{"compound": "Cs2MoF6", "space_group": "P-3m1", "method": "BLYP", "net magnetization [μ_B/atom]": 0.22}
{"compound": "Ta2MoSi2C5", "space_group": "P3m1", "system": "P3m1-type order, 43% pairs of dissimilar atoms", "method": "r²SCAN", "unit-cell parameter a [Å]": 3.215, "unit-cell parameter c [Å]": 13.82, "mass density [g/cm³]": 7.706, "average nearest-neighbor distance ⟨dNN⟩ [Å]": 1.961}
{"compound": "Pd2Ge3Si", "space_group": "Aem2", "method": "r²SCAN", "mean atomic volume [Å^3/atom]": 16.9}
{"compound": "Ni3Cu3Sn2", "space_group": "Pmmm", "method": "TM", "DOS within ~0.2 eV of EF [states/eV per atom]": 0.535}
{"compound": "TlInSn2Bi2", "space_group": "Cm", "method": "mBEEF", "remark": "doubtful", "DOS within ~0.4 eV of EF [states/eV per atom]": 0.463}
{"compound": "Ga3Sc5N7P", "space_group": "P3m1", "method": "SevenNet-0 (machine-learned potential)", "VRH shear modulus G [GPa]": 39.54, "VRH Young's modulus [GPa]": 107.9, "C11 [GPa]": 184.3, "C12 [GPa]": 95.73, "C13 [GPa]": 108.5, "C33 [GPa]": 201.6}
{"compound": "pyrochlore Sc2Si2O7", "space_group": "Fd-3m", "method": "r²SCAN", "mean atomic volume [Å^3/atom]": 9.1, "experimental value": "Sc2Si2O7 (C2/m): volume 11.47 Å³/atom (diffraction)"}
{"compound": "Mo2AsP", "space_group": "Pmm2", "method": "DFT-LDA", "DOS within ~0.4 eV of EF [states/eV per atom]": 0.459}
{"compound": "MnCo", "space_group": "Pnma", "method": "GGA-PBEsol", "Debye temperature (elastic) [K]": 667.4}
{"compound": "VMo2O8", "space_group": "P-3m1", "method": "DFT-LDA", "DOS within ~0.4 eV of EF [states/eV per atom]": 0.297, "DOS spin polarization near EF [%]": 55.05, "maximum local spin moment [μ_B]": 0.701}
{"compound": "SnGeSe2", "space_group": "Pmc21", "method": "rev-vdW-DF2", "mean atomic volume [Å^3/atom]": 25.3}
{"compound": "Li2MgI4", "space_group": "P-1", "method": "GGA-PBEsol", "remark": "doubtful", "harmonic mean of the directional hole effective masses [m0]": 0.910}
{"compound": "Hf2PdZn", "space_group": "Fm-3m", "method": "WC", "DOS within ~0.2 eV of EF [states/eV per atom]": 1.240, "Fermi velocity averaged over the Fermi surface [10⁵ m/s]": 3.096}
{"compound": "AgY3As2Te2", "space_group": "P-4m2", "method": "HSE", "calculated Eg^dir [eV]": 1.912}
{"compound": "Li5RhO4", "space_group": "C2/m", "method": "DFT-LDA", "E_form [eV atom⁻¹]": -1.87}
{"compound": "Cs2LiCrH6", "space_group": "P-3m1", "system": "ferromagnetic (10-10) sheets with alternating magnetization", "method": "ωB97X", "calculated band gap [eV]": 9.67}
{"compound": "ScAuAg", "space_group": "I4mm", "method": "r²SCAN", "unit-cell parameter a [Å]": 3.538, "unit-cell parameter c [Å]": 8.815, "mass density [g/cm³]": 10.53, "average nearest-neighbor distance ⟨dNN⟩ [Å]": 2.871}
{"compound": "Co2Ni", "space_group": "P-3m1", "method": "EAM (force field)", "incompressibility [GPa]": 179}
{"compound": "Nb2Cu3Ti", "space_group": "P63/mmc", "method": "MACE-MPA-0 (machine-learned potential)", "incompressibility [GPa]": 142}
{"compound": "Mg3ZnSe2Te2", "space_group": "R3m", "method": "PET-OMat-S (machine-learned potential)", "C44 [GPa]": 13.41, "Poisson's ratio from the Hill-averaged bulk and shear moduli": 0.330, "longitudinal wave speed cL in a polycrystal [km/s]": 3.968, "polycrystalline transverse sound velocity [km/s]": 1.999, "Debye temperature (elastic) [K]": 216.1}
{"compound": "SnSe", "space_group": "I4/mmm", "method": "TM", "DOS within ~0.2 eV of EF [states/eV per atom]": 0.124}
{"compound": "RuAl3", "space_group": "P63/mmc", "system": "(11-20) biaxial strain, ε = +2%", "method": "r²SCAN", "remark": "doubtful", "E_strain [meV atom⁻¹]": 10.37}
{"compound": "NiZnAs", "space_group": "F-43m", "method": "r²SCAN", "C44 [GPa]": 32.87, "Poisson's ratio from the Hill-averaged bulk and shear moduli": 0.381, "longitudinal wave speed cL in a polycrystal [km/s]": 4.562, "polycrystalline transverse sound velocity [km/s]": 2.002, "Debye temperature (elastic) [K]": 274.1}
{"compound": "Ti5MoFe6", "space_group": "Immm", "system": "uniaxial strain ∥ [100]: +3.6%, transverse dimensions constant", "method": "GGA-PBEsol", "calculated band gap [eV]": 0.00}
{"compound": "Pb2Hg6Se4Te3S", "space_group": "Fmm2", "method": "r²SCAN", "E_form [eV atom⁻¹]": -0.24}
{"compound": "FeRhPt", "space_group": "I4mm", "method": "MS-B86bl", "remark": "not the ground state", "DOS within ~0.2 eV of EF [states/eV per atom]": 1.219, "Fermi velocity averaged over the Fermi surface [10⁵ m/s]": 3.428, "DOS spin polarization near EF [%]": 14.67, "maximum local spin moment [μ_B]": 3.064}
{"compound": "Ti3Te2Se", "space_group": "R32", "system": "constrained to the Zr3Te2Se lattice", "method": "PBEsol+DMFT", "maximum dynamically screened moment of a d shell in the paramagnetic state [μ_B]": 0.182, "largest instantaneous d-electron local moment [μ_B]": 1.707, "quasiparticle mass enhancement": 1.339}
{"compound": "Fe6PtNi", "space_group": "P4/mmm", "system": "P4/mmm-type order, 67% pairs of dissimilar atoms", "method": "GGA-PBEsol", "remark": "doubtful: the cells may differ in a second way, such as a distortion that only some of them made, so their differences needn't come from the stated change", "total energy with respect to the Fm-3m-ordered phase [meV atom⁻¹]": -17.57}
{"compound": "ScSb3Se4Te2", "space_group": "Cm", "system": "uniaxial strain ε = -1% along [010]", "method": "HSE06+D3", "longest Se–X distance (X = first-shell neighbor) [Å]": 3.279}
{"compound": "W2Re2S3Te5", "space_group": "P3m1", "method": "rVV10", "E_form [eV atom⁻¹]": -0.07}
{"compound": "C6H3Cl3", "space_group": "C2/c", "system": "(001) biaxial strain, ε = -1.6%", "method": "r2SCAN+D3(BJ)", "calculated band gap [eV]": 3.88}
{"compound": "HfNiSi2", "space_group": "Pmn21", "method": "SevenNet-0 (machine-learned potential)", "lowest optical phonon frequency at Γ (imaginary shown as negative) [1/cm]": 83.77}